Calculated properties

With r2SCAN+rVV10, we obtain for a (2 1 1)-oriented surface of cubic perovskite cesium magnesium fluoride a surface energy of 0.53 J m-2.
With PBEsol, we obtain for a (10-10)-oriented surface of hexagonal Ta36SnSi17C18 in P-6m2 a surface energy of 2.17 J m-2.
Calculations on the (4-1-32) surface of MgW6O12 in R-3 with r2SCAN yield a surface energy of 1.60 J m-2.
Calculations on a (0001)-oriented surface of hexagonal ZnTa3Te6 in P6322 with r2SCAN yield a surface energy of 0.21 J m-2.
With a hydrogen-like model (on r2SCAN's band mass), we obtain for an interstitial hydrogen atom (H_{i}) in orthorhombic Cu2HgGeTe2S2 in Fmm2 (remark: a hydrogen-like estimate) a donor level below the CBM of 0.01 eV and an ionization energy of the deepest defect level, measured from the nearer band edge of 0.01 eV.
With the study of doping limits (r2SCAN, against HSE06's band edges), we obtain for trigonal SrBi2O6 in P-31m a Fermi-level limit for hole doping, measured upward from the top of the valence band of 1.93 eV and an E_CBM − E_pin for n-type doping of -1.12 eV.
With the study of adsorption in HSE06+D4 (starting from r2SCAN's structures), we obtain for the (011) surface of MgNiTi3SnO10 in P2/m (slab: large) an adsorption energy of oxygen from HSE06 with the D4 dispersion correction of 3.02 eV.
With the study of doping limits (r2SCAN, against HSE06's band edges), we obtain for orthorhombic Ge5Si in Cmc21 a Fermi-level limit for hole doping, measured upward from the top of the valence band of -1.69 eV and an E_CBM − E_pin for n-type doping of -0.65 eV.
With r2SCAN+U, we obtain for LiY7Cu15TaO32 in P1 an average volume per atom of 10.7 A^3/atom.
With DD-RSH-CAM, we obtain for rhombohedral MgSO4 (magnesium sulfate) in R-3c an offset of the lowest direct gap above the band gap calculated with DD-RSH-CAM of 0.00 eV.
Calculations on H2SiCO in Pnma with G0W0@r2SCAN yield a calculated difference between the direct and fundamental G0W0 band gaps without excitonic effects of 0.00 eV.
Calculations on cubic Mg2Ti3O8 in P4332 (ion: Cu, by: interstitial, directions: 1) with HSE06 (on a learned potential's structures, which DFT didn't relax again where its forces were small, with any size correction from that potential's own relaxations, and in HSE06's lattice) yield a lowest barrier to long-range interstitial Cu migration with the HSE06 hybrid functional of 1.99 eV.
Calculations on the (01-12) surface of Pt2In3 in P-3m1 with r2SCAN yield an electron work function of 4.25 eV.
With r2SCAN+rVV10, we obtain for thiospinel CuIr2S4 an average volume per atom of 16.9 A^3/atom. In the lab, it shows a volume of 17.05 Å³/atom (295 K, diffraction).
Calculations on the (100) surface of In(SeO4)(OH) in P21/c with r2SCAN+rVV10 (remark: about 0.9 eV more on a face of like energy) yield an ionization potential (semilocal DFT) of 8.72 eV and an EA (semi-local DFT) of 5.09 eV.
Calculations on Li2SrGeS4 in I-42m with r2SCAN yield a magnetic moment of 0.00 μB per atom.
With HSE06, we obtain for orthorhombic BaGeSiO5 in Pna21 an E_form of -2.58 eV/atom.
Calculations on the (213) surface of SrNd3Os4Si12 in Imm2 with r2SCAN yield a surface energy of 1.44 J m-2.
With r2SCAN+rVV10, we obtain for AgS2 in Pnnm a magnetic moment of 0.00 μB per atom.
Calculations on LaHfTaO6 in P212121 with r2SCAN yield a bulk modulus B_0 of 172 GPa.
With r2SCAN, we obtain for cubic NaTbS2 in Fd-3m a hydrogenic donor binding energy of 51.45 meV, an effective Bohr radius of a hydrogenic donor of 10.7 Å and a static permittivity ε_s in the screened Coulomb potential of a point charge of 13.2.
With r2SCAN+rVV10, we obtain for orthorhombic Rb3VTeSe3 in Pnma a G of 7 GPa and a Young modulus of 19 GPa.
With r2SCAN, we obtain for a (0 1 0)-oriented surface of orthorhombic Sr5NiPt2Zn2 in Cmcm (nonmagnetic calculation) an electron work function of 2.16 eV.
Calculations on a (1 1 0)-oriented surface of cubic PtZn3 in Pm-3m with r2SCAN yield an electron work function of 4.65 eV.